LaMgSbAs (P4/nmm) by r2SCAN -> ΔH<sub>f</sub> -1.0 eV per atom
rhombohedral LiZnSi<sub>2</sub>P (R3m, no. 160) by r2SCAN -> ΔH<sub>f</sub> -0.2 eV per atom
tetragonal SrAu<sub>2</sub>Ge<sub>2</sub> (I4/mmm, no. 139) by r2SCAN -> ΔH<sub>f</sub> -0.5 eV per atom
orthorhombic Mg<sub>4</sub>ScPS<sub>4</sub> (Cmmm, no. 65) by HSE06 -> ΔH<sub>f</sub> -1.6 eV per atom
VNiSb (F-43m) by r2SCAN -> ΔH<sub>f</sub> -0.2 eV per atom
orthorhombic TiSe<sub>3</sub> (Pmmn, no. 59) by r²SCAN+rVV10 -> ΔH<sub>f</sub> -1.0 eV per atom
hexagonal Sr<sub>6</sub>CaH<sub>12</sub>Br<sub>2</sub> (P-6, no. 174) by r2SCAN -> ΔH<sub>f</sub> -0.9 eV per atom
orthorhombic Y<sub>3</sub>Tc<sub>2</sub>Si<sub>3</sub> (Cmcm, no. 63) by r2SCAN -> ΔH<sub>f</sub> -0.7 eV per atom
cubic GdTa<sub>3</sub>H<sub>8</sub> (Pm-3m, no. 221) by r2SCAN -> ΔH<sub>f</sub> -0.2 eV per atom
vacancy-ordered double perovskite Cs2HfBr6 (Fm-3m) by r²SCAN+rVV10 -> ΔH<sub>f</sub> -1.9 eV per atom [experiment: formation enthalpy -1793 kJ/mol (298 K)]
rhombohedral AgScSe<sub>2</sub> (R-3m, no. 166) by r²SCAN+rVV10 -> ΔH<sub>f</sub> -1.2 eV per atom
monoclinic PtBrCl<sub>2</sub> (C2/m, no. 12) by r²SCAN+rVV10 -> ΔH<sub>f</sub> -0.5 eV per atom
rhombohedral HgSiF<sub>6</sub> (R-3m, no. 166) by r2SCAN -> ΔH<sub>f</sub> -2.7 eV per atom
monoclinic ordered Ca<sub>3</sub>GeSe<sub>1.5</sub>S<sub>2.5</sub> (Cm, no. 8) by HSE06 -> ΔH<sub>f</sub> -1.8 eV per atom
monoclinic YGaGeO<sub>5</sub> (P2<sub>1</sub>, no. 4) by r2SCAN -> ΔH<sub>f</sub> -2.6 eV per atom
monoclinic V<sub>2</sub>S<sub>5</sub> (C2/m, no. 12) by r2SCAN -> ΔH<sub>f</sub> -0.7 eV per atom
orthorhombic K<sub>2</sub>Li<sub>2</sub>GeSe<sub>4</sub> (C222, no. 21) by r2SCAN -> ΔH<sub>f</sub> -1.1 eV per atom
6R-PbI2 (R-3m) by vdW-DF3-opt2 -> ΔH<sub>f</sub> -0.6 eV per atom [experiment: PbI2 (P-3m1): formation enthalpy -175.5 kJ/mol (standard enthalpy quoted from a thermochemical table)]
orthorhombic AgTaSe<sub>3</sub> (Cmcm, no. 63) by r²SCAN+rVV10 -> ΔH<sub>f</sub> -0.6 eV per atom
tetragonal LaAu<sub>2</sub>Si<sub>2</sub> (I4/mmm, no. 139) by r²SCAN+rVV10 -> ΔH<sub>f</sub> -0.7 eV per atom
monoclinic LiAgZnS<sub>2</sub> (P2/m, no. 10) by r²SCAN+rVV10 -> ΔH<sub>f</sub> -0.8 eV per atom
CaYAu2 (Fm-3m) by PBE -> ΔH<sub>f</sub> -0.8 eV per atom
tetragonal SrIr<sub>2</sub>As<sub>2</sub> (I4/mmm, no. 139) by PBEsol -> ΔH<sub>f</sub> -0.6 eV per atom
Sr3BP3 (P63/m) by r2SCAN -> ΔH<sub>f</sub> -1.0 eV per atom
tetragonal La<sub>3</sub>Ni<sub>2</sub>B<sub>2</sub>N<sub>3</sub> (I4/mmm, no. 139) by r2SCAN -> ΔH<sub>f</sub> -1.1 eV per atom
orthorhombic Ca<sub>2</sub>Pd<sub>2</sub>Ag (Immm, no. 71) by r2SCAN -> ΔH<sub>f</sub> -0.6 eV per atom
CaSi(BO3)2 (R-3) by HSE06 -> ΔH<sub>f</sub> -2.8 eV per atom
monoclinic KBeBO<sub>3</sub> (C2/m, no. 12) by r²SCAN+rVV10 -> ΔH<sub>f</sub> -2.6 eV per atom
Ti3AuN (#221) by r²SCAN+rVV10 -> ΔH<sub>f</sub> -1.2 eV per atom
cubic ScMnNi<sub>2</sub> (Fm-3m, no. 225) by r2SCAN -> ΔH<sub>f</sub> -0.4 eV per atom
orthorhombic Mo<sub>2</sub>Ga<sub>3</sub>B<sub>2</sub> (Cmmm, no. 65) by r2SCAN -> ΔH<sub>f</sub> -0.1 eV per atom
hexagonal RaAu<sub>2</sub> (P6/mmm, no. 191) by r2SCAN -> ΔH<sub>f</sub> -0.8 eV per atom